Simulation summary

At the GW (G0W0 from PBE) level, CuAu-ordered AlGaN2 [P-4m2, No. 115] shows a calculated VBM–CBM gap of 4.1 eV.

As measured, InP (P63mc) has a band gap of 1.42 eV (nanostructure, 300 K, photoluminescence). According to HSE06@PBE, wurtzite InP [P63mc] has a calculated VBM–CBM gap of 1.1 eV.

In experiments on NaBiS2 (alloy, Fm-3m), the band gap is 1.4 eV (nanostructure, optical absorption). At the HSE06@PBE level, NaBiS2 [Fdd2] shows a calculated VBM–CBM gap of 1.3 eV.

At the DFT-PBE level, rhodochrosite (MnCO3) [R-3c] shows a calculated VBM–CBM gap of 2.2 eV.

Measurements on unstrained CaTa2O6 (phase not stated) find a band gap of 4.0 eV. At the PBE0@PBE level, CaTa2O6 [P42/mnm] (+1.6% biaxial strain in the (100) plane) (remark: doubtful: the k-points may have missed a band edge, or a crossing of bands) shows a calculated VBM–CBM gap of 5.0 eV.

At the mBJ level, Rb2PbGeO4 [C2, No. 5] shows a calculated VBM–CBM gap of 3.9 eV.

According to r2SCAN+rVV10, BaK2S2 [P-3m1, No. 164] (+1% uniaxial strain along [11-20], other dimensions held) has a calculated VBM–CBM gap of 3.1 eV.

At the HSE06@PBE level, HfZrO4 [Cmmm] shows a calculated VBM–CBM gap of 5.6 eV.

At the HSE06@PBE level, Al4P3Sb [Cm, No. 8] shows a calculated VBM–CBM gap of 1.3 eV.

According to DFT (r2SCAN), NbTi4N5 [R-3m, No. 166] has a calculated VBM–CBM gap of 0.0 eV.

According to HSE06@PBE, NaLiNb2O6 [R3] (+1.6% biaxial strain in the (11-20) plane) has a calculated VBM–CBM gap of 5.0 eV.

At the DFT-PBEsol level, SnGeTe2 [R3m, No. 160] (+2% biaxial strain in the (0001) plane, other dimensions held) shows a calculated VBM–CBM gap of 0.4 eV.

In the lab, Sb2Te3 (rhombohedral, R-3m) at ambient pressure shows a band gap of 0.3 eV. According to PBE+D3(BJ), Sb2Te3 [R-3m] (at 8 GPa) has a calculated VBM–CBM gap of 0.0 eV.

At the HSE06@PBE level, CsAu3S2 [P-3m1, No. 164] shows a calculated VBM–CBM gap of 2.4 eV.

At the DFT (r2SCAN) level, Li2P3 [C2/m, No. 12] shows a calculated VBM–CBM gap of 1.1 eV.

At the HSE06@PBE level, W2MoO9 [Cmmm] shows a calculated VBM–CBM gap of 1.9 eV.

Experimentally, ZrSiO4 (body-centred tetragonal, I41/amd) has a band gap of 6.5 eV (approximate experimental value). According to GW (G0W0 from PBE), ZrSiO4 [Cmmm, No. 65] has a calculated VBM–CBM gap of 3.1 eV.

According to DFT-PBE, Sc2YAl3O9 [Cmmm] has a calculated VBM–CBM gap of 1.6 eV.

At the GW (G0W0 from PBE) level, Cd2GeSiO6 [R3, No. 146] shows a calculated VBM–CBM gap of 3.7 eV.

According to DFT-PBEsol, AgCu4CoSn2 [R3m, No. 160] has a calculated VBM–CBM gap of 0.0 eV.

According to hybrid DFT (HSE06), TaNbN2 [Pc, No. 7] has a calculated VBM–CBM gap of 1.0 eV.

Measurements on HfTiO4 (orthorhombic, Pbcn) find an optical gap of 3.42 eV (film, as deposited, indirect allowed transition, XPS Hf:Ti 0.48:0.52, optical absorption). At the SCAN level, HfTiO4 [P21/m, No. 11] (-1.2% biaxial strain in the (010) plane) shows a calculated VBM–CBM gap of 3.6 eV.

At the RPBE level, Pb2MnVO6 [Pmm2] shows a calculated VBM–CBM gap of 0.0 eV.

At the DFT (LDA) level, Pt2NiGe2 [Amm2, No. 38] (at 2.5 GPa) shows a calculated VBM–CBM gap of 0.0 eV.